DFT results

bismuth zinc titanate [P4mm, #99] | r²SCAN | shortest Ti–O bond length: 1.77 angstrom | shortest Zn–O bond length: 1.88 angstrom | shortest Bi–O bond length: 2.30 angstrom
V2MoSn [P4/mmm, #123] | r²SCAN | color coordinate L*: 80 | CIELAB red-green coordinate a*: -1 | colour coordinate b*: 2 | C*: 2
KPb2F5 [Cmcm, #63] | r2SCAN shifted to the HSE06 gap | n (E ∥ a, λ = 589 nm): 1.62 | n_b(589 nm): 1.61 | refractive index n in the crystallographic c direction at λ = 589 nm: 1.61
Ti3Nb2Si4 [P21/c, #14] | r²SCAN | cell volume per atom: 15 Å³/atom
LaYAgZn [P4mm, #99] | r²SCAN | color coordinate L*: 78 | CIELAB red-green coordinate a*: 5 | colour coordinate b*: 0.00 | C*: 5
Y6Mg5Ga [Cmmm, #65] | r²SCAN | width of the photon-energy range with hyperbolic dispersion: 0.00 eV | average imaginary part of the interband relative permittivity (800–2500 nm): 22
CaYCuSi3 [Fmmm] | r²SCAN | real part of the dielectric function at 633 nm: 6.8 | absorptive part ε_2 of the complex permittivity for 633 nm light: 18
CaAl3AmO7 [P21, #4] | HSE | calculated energy gap: 3.4 eV
Ba3Sr4In4 [Immm] | r²SCAN | avg. Bader vol. (Ba): 36.7 Å3 | avg. Bader vol. (Sr): 25.9 Å3 | avg. Bader vol. (In): 63.6 Å3
Nb12MnAl3 [Pmmm, #47] | r²SCAN | ħω_p: 2.97 eV | rms Fermi velocity ⟨v_F²⟩^(1/2): 2.46 ×10⁵ m/s | figure of merit ρ_0λ: 15.5 ×10⁻¹⁶ Ω m² | lowest plasma frequency ω_p: 2.76 eV | maximum Drude plasma frequency: 3.27 eV | product of bulk resistivity and mean free path (ρ_0λ) along the optimal axis: 12.9 ×10⁻¹⁶ Ω m²
Cu2CdGeTe2Se2 [Fmm2, #42] | r2SCAN+rVV10 | 400–700 nm absorption cross section per volume of a sphere in water in the small-particle limit: 8.1 μm²/μm³ | 700–1350 nm absorption cross section per volume of a sphere in water in the small-particle limit: 4.1 μm²/μm³
K4ThPu3S8 [R-3m, #166] | r2SCAN+rVV10 | magnetic moment at the Th site: 0.05 μ_B | magnetic moment at the Pu site: 4.94 μ_B
MgMnTeO6 [P-31c] | r2SCAN+U shifted to the HSE06 gap | threshold energy for direct absorption of 1 per micrometer: 4.21 eV | calculated absorption onset relative to the band gap: 0.22 eV | threshold energy for direct absorption of 10 per micrometer: 4.34 eV | direct-transition absorption coefficient α(589 nm): 0.00 per μm | theoretical maximum power conversion efficiency of a 0.5 μm thick solar cell from direct absorption: 0.0 %
K2U2ZrS6 [C2/m, #12] | HSE | calculated min. direct gap: 0.34 eV
Co2Ni5Ir [Immm, #71] | r²SCAN | ħω_p: 4.83 eV | rms Fermi velocity ⟨v_F²⟩^(1/2): 2.99 ×10⁵ m/s | figure of merit ρ_0λ: 8.42 ×10⁻¹⁶ Ω m² | lowest plasma frequency ω_p: 3.97 eV | maximum Drude plasma frequency: 6.11 eV | product of bulk resistivity and mean free path (ρ_0λ) along the optimal axis: 5.83 ×10⁻¹⁶ Ω m²
Tl3F4 [R-3m, #166] | r²SCAN | hole eff. mass (ab plane): 6.8 mₑ | hole eff. mass (c direction): 8.6 mₑ
CaMgAmNbO6 [Pc] | r²SCAN | Mg quadrupolar coupling magnitude: 1.74 MHz | Mg NQR frequency ν_NQR (highest line): 0.517 MHz | main component V_zz of the EFG tensor at Nb: 1.50 ×10²¹ V/m² | (V_xx − V_yy)/V_zz at the Nb site: 0.74 | Nb quadrupolar coupling magnitude: 11.6 MHz | Nb NQR frequency ν_NQR (highest line): 1.85 MHz
AgMnS2 [P63/mmc, #194] | r²SCAN | ħω_p: 2.07 eV | rms Fermi velocity ⟨v_F²⟩^(1/2): 2.51 ×10⁵ m/s | figure of merit ρ_0λ: 35.9 ×10⁻¹⁶ Ω m² | lowest plasma frequency ω_p: 0.10 eV | maximum Drude plasma frequency: 2.53 eV | product of bulk resistivity and mean free path (ρ_0λ) along the optimal axis: 23.9 ×10⁻¹⁶ Ω m²
KBa2LaS4 [P2/m, #10] | r2SCAN+rVV10 | cell volume per atom: 30 Å³/atom
V4InGeN2 [P-6m2, #187] | r²SCAN | 400–700 nm absorption cross section per volume of a sphere in water in the small-particle limit: 14 μm²/μm³ | 700–1350 nm absorption cross section per volume of a sphere in water in the small-particle limit: 5.1 μm²/μm³
WC-type molybdenum mononitride | r²SCAN | bulk modulus B: 371 GPa [observed: MoN (hexagonal delta, P63mc): bulk modulus 335 GPa (powder, synchrotron XRD in diamond-anvil cell)]
CuAlP2S6 [R3, #146] | HSE | calculated min. direct gap: 3.37 eV | calculated band-gap energy (incl. SOC): 3.22 eV
Ca4BiAsO [I4mm, #107] | r²SCAN | formation enthalpy: -1.8 eV per atom
Ho2LuN3 [P-3m1, #164] | r²SCAN | formation enthalpy: -2.0 eV per atom